1. ScNaF₄ (space group #166), +1.6% [0001] uniaxial strain: DFT-PBEsol E(ε) − E(0) 0.532 meV per atom, uniaxial stress (+ tensile, − compressive) 1.110 GPa
2. MgNiFe₄O₈ (space group #160), P = 3 GPa: DFT-PBE net magnetization 0.83 μ_B/atom [expt.: MgNiFe4O8 (alloy, Fd-3m): saturation moment per atom = 0.2132 μB (nanostructure, 5 K, SQUID saturation magnetization)]
3. ordered W₀.₅Mo₀.₅Se₂ (space group #187), under biaxial strain of +2% in the (0001) plane: HSE06@PBE calculated direct band gap 1.750 eV [expt.: unstrained W0.5Mo0.5Se2 (alloy, P63/mmc): smallest direct gap = 1.56 eV (optical absorption at room temperature)]
4. ordered TiSi₀.₅Ge₀.₅ (space group #47): DFT-PBEsol near-Fermi-level density of states (DOS, window half-width ≈ 0.2 eV) 0.581 states/eV per atom
5. K2PtCl6-type Rb₂MoCl₆: PET-OMat-S (machine-learned potential) V/N 30.1 Å^3/atom
6. ordered Sr₀.₅Ca₀.₅H₂ (space group #31), lattice parameters set to BaCaH₄ values: DFT-PBE average distance from each atom to its closest neighbor 2.424 Å, mean distance between the strontium site and the 9 closest atoms 2.646 Å
7. MnFeNi6 (space group P4/mmm): DFT (LDA) near-Fermi-level density of states (DOS, window half-width ≈ 0.2 eV) 0.856 states/eV per atom, electron spin polarization in an energy window around EF -21.06 %, maximum local spin moment 2.988 μB
8. BaSrCdO₃ (space group #44): DFT-PBEsol V/N 17.5 Å^3/atom
9. SnGe3Si2N8 (space group Pm): DFT-PBEsol cell length a 7.970 Å, b 3.072 Å, unit-cell parameter c 8.074 Å, theoretical density 4.868 g/cm³, average distance from each atom to its closest neighbor 1.799 Å, interaxial angle β in the conventional cell 119.4 °
10. A15 Ta₃Au (space group #223), under biaxial strain of -0.75% in the (001) plane: WC near-Fermi-level density of states (DOS, window half-width ≈ 0.2 eV) 1.371 states/eV per atom
11. CsFe2O3 (space group C2/m): PBE+U cell length a 10.51 Å, b 6.231 Å, unit-cell parameter c 7.746 Å, interaxial angle β in the conventional cell 116.6 °
12. Ru₂PtAgAl (space group #107), +3% [110] uniaxial strain: MACE-MPA-0 (machine-learned potential) E(ε) − E(0) 5.976 meV per atom, uniaxial stress (+ tensile, − compressive) 4.097 GPa
13. Zn₃SSe₂ (space group #44): DFT-PBE lowest q = 0 optical phonon frequency ν_opt (minus sign if imaginary) 67.46 cm^-1, relative permittivity εr (electronic contribution, averaged over directions) 6.863, orientationally averaged refractive index in the long-wavelength limit 2.620
14. Fe₂CoPt₂Ir₃ (space group #25), under biaxial strain of -2% in the (010) plane: CHGNet 0.3.0 (machine-learned potential) E(ε) − E(0) 5.479 meV per atom, ⟨σ∥⟩ (tension positive) -3.356 GPa
15. TiSiN₂O (space group #9), under biaxial strain of -1.2% in the (010) plane: MACE-MPA-0 (machine-learned potential) V/N 14.3 Å^3/atom
16. LiCaCu4 (space group Cmmm), +1.5% biaxial strain in the (100) plane, other dimensions held: AM05 near-Fermi-level density of states (DOS, window half-width ≈ 0.2 eV) 0.396 states/eV per atom, E(ε) − E(0) 2.796 meV per atom, ⟨σ∥⟩ (tension positive) 1.882 GPa
17. BiTeBr (space group P63mc), on the lattice of BiTeCl: r²SCAN+D3(BJ) average distance from each atom to its closest neighbor 3.029 Å, mean distance between the bromine site and the 3 closest atoms 3.082 Å
18. LiBiTeO₆ (space group #74): r²SCAN+D3(BJ)-ATM calculated direct band gap 0.899 eV
19. MgLa2TiO6 (space group P4/mmm): TPSS calculated bandgap 2.06 eV
20. Mn₃Fe₃GaBi (space group #187): AM05 near-Fermi-level density of states (DOS, window half-width ≈ 0.2 eV) 0.931 states/eV per atom, electron spin polarization in an energy window around EF 11.37 %, maximum local spin moment 2.190 μB
21. SiWO₅ (space group #6), +1.5% (001) biaxial strain, out-of-plane dimension fixed: GLLB-SC (remark: doubtful) conduction-band effective mass 1.51 m_e
22. ordered Mg₀.₂₅Zn₀.₇₅S₀.₅Se₀.₅ (space group #156): DFT-PBE cell length a 3.987 Å, unit-cell parameter c 13.15 Å, theoretical density 4.058 g/cm³, average distance from each atom to its closest neighbor 2.414 Å
23. Sr₂Zr₂P₃Cl₃ (space group #38), P = 0.5 GPa: DFT-PBE V/N 24.6 Å^3/atom
24. ordered Ta₀.₈Nb₀.₂P (space group #187): DFT-PBEsol (remark: without LO-TO splitting) ω_max(Γ) 409 cm^-1
25. SrAl₂HfO₆ (space group #123): r²SCAN+rVV10 V/N 9.9 Å^3/atom
26. WZrRuN₃ (space group #174): DFT-PBE calculated bandgap 0.00 eV
27. SrVB3O7 (space group Cmme): PBE+U cell length a 8.167 Å, b 12.03 Å, unit-cell parameter c 4.654 Å
28. Ta₂NbC₃ (space group #187): DFT-PBEsol V/N 12.9 Å^3/atom
29. Au₃Cu₃Sn₅Sb (space group #156): MACE-MPA-0 (machine-learned potential) arithmetic mean of the Voigt and Reuss shear moduli 17.32 GPa, E_Hill 47.94 GPa, elastic constant C11 88.42 GPa, elastic constant C12 65.46 GPa, elastic constant C13 51.51 GPa, elastic constant C33 106.3 GPa
30. CrHI (space group #194), lattice parameters set to VHI values: DFT-PBE near-Fermi-level density of states (DOS, window half-width ≈ 0.2 eV) 0.261 states/eV per atom, electron spin polarization in an energy window around EF 100 %, maximum local spin moment 3.421 μB
31. beta-InGaO₃, under biaxial strain of +3% in the (001) plane: DFT-PBEsol conduction-band effective mass 0.20 m_e
32. B₆N₅P (space group #8), under biaxial strain of -1% in the (010) plane: HSE06@PBE calculated direct band gap 3.206 eV